Simulation summary

Rb5Li4CuMg2Zn3TeS9 (P1); r²SCAN+rVV10; theoretical min. direct gap 2.49 eV
trigonal Cu3RbSe2 (#164); HSE06; theoretical min. direct gap 2.60 eV
CsGaF3 (Fm-3m); HSE06; theoretical min. direct gap 5.90 eV; theoretical E_gap with SO coupling 5.47 eV
tetragonal ScTaO4 (scandium orthotantalate) (#119); HSE06; theoretical min. direct gap 4.56 eV; theoretical E_gap with SO coupling 4.26 eV
monoclinic SnAlZnCu3O6 (#5); HSE06; theoretical min. direct gap 2.39 eV; theoretical E_gap with SO coupling 2.36 eV
rhombohedral In4Ga3O13As (#148); r²SCAN; theoretical min. direct gap 1.54 eV; theoretical E_gap with SO coupling 1.34 eV
triclinic V6BiGdO18 (#1); HSE06; theoretical min. direct gap 3.97 eV
orthorhombic CdSrGeS4 (#40); HSE06; theoretical min. direct gap 3.35 eV; theoretical E_gap with SO coupling 3.34 eV; vs experiment: band gap = 2.6 eV (orthorhombic)
trigonal Tc2NiO8 (#165); r²SCAN+U; theoretical min. direct gap 3.36 eV
trigonal Nd6Ge2RuS14 (#143); HSE06 (remark: 4f levels left out); theoretical min. direct gap 2.13 eV; theoretical E_gap with SO coupling 2.08 eV
La4Si4O5N6 (P213); HSE06; theoretical min. direct gap 4.82 eV
rhombohedral Sn2TeI2 (#166); HSE06; theoretical min. direct gap 1.27 eV; theoretical E_gap with SO coupling 1.07 eV
Zn3BeO4 (Pmn21); HSE06; theoretical min. direct gap 3.50 eV
monoclinic Cs2HfO4 (#15); HSEsol; theoretical min. direct gap 5.50 eV; theoretical E_gap with SO coupling 5.40 eV; mass per unit volume 6.26 g cm⁻³; formation energy with respect to competing phases 15 meV atom⁻¹
cubic Pt3Mg2O8 (#212); HSE06; theoretical min. direct gap 2.75 eV
BaSrZnTeO6 (F-43m); HSE06; theoretical min. direct gap 2.97 eV; theoretical E_gap with SO coupling 2.97 eV
hexagonal Cu3Li5Cs8Te8 (#187); HSE06+D3; theoretical min. direct gap 2.15 eV; theoretical E_gap with SO coupling 1.97 eV; mass per unit volume 4.79 g cm⁻³; formation energy with respect to competing phases 60 meV atom⁻¹
AgHgVO4 (Imma); HSE06; theoretical min. direct gap 2.59 eV
Cu2ReCl6 (C2/c); r²SCAN; theoretical min. direct gap 1.09 eV; theoretical E_gap with SO coupling 0.93 eV
tetragonal CdCuAgGeS4 (#82); HSE06+D3; theoretical min. direct gap 1.94 eV; theoretical E_gap with SO coupling 1.94 eV; mass per unit volume 4.87 g cm⁻³; formation energy with respect to competing phases 0 meV atom⁻¹
La3InO6 (Cmc21); HSE06; theoretical min. direct gap 4.42 eV; theoretical E_gap with SO coupling 4.24 eV
monoclinic ThAl2CaO6 (#11); HSE06; theoretical min. direct gap 6.39 eV; theoretical E_gap with SO coupling 6.30 eV
Rb3MgScHfO6 (P-6c2); HSE06; theoretical min. direct gap 5.50 eV
yttrium hafnate pyrochlore; HSE06; theoretical min. direct gap 4.80 eV; mass per unit volume 7.53 g cm⁻³; formation energy with respect to competing phases 38 meV atom⁻¹
orthorhombic SnGeO4 (#65); B3LYP; theoretical min. direct gap 2.93 eV; theoretical E_gap with SO coupling 2.93 eV; mass per unit volume 6.48 g cm⁻³; formation energy with respect to competing phases 88 meV atom⁻¹
tetragonal Ca3Al2O6 (C3A) (#139); HSE06; theoretical min. direct gap 4.40 eV
monoclinic Hf3TiGe7TcF32 (#8); HSE06; theoretical min. direct gap 3.11 eV
TaOBr3 (C2/m); r²SCAN+rVV10; theoretical min. direct gap 2.67 eV
orthorhombic Al4CO4 (aluminium tetraoxycarbide) (#36); HSE06; theoretical min. direct gap 5.00 eV
pseudowollastonite-type strontium metagermanate; r²SCAN+rVV10; theoretical min. direct gap 4.10 eV; vs experiment: SrGeO3 (cubic perovskite, Pm-3m): smallest direct gap = 3.5 eV
monoclinic Ga2InScN4 (#7); HSE06; theoretical min. direct gap 3.19 eV; theoretical E_gap with SO coupling 3.18 eV
orthorhombic Cu2Ga4N2H6Se7 (#44); HSE06; theoretical min. direct gap 0.10 eV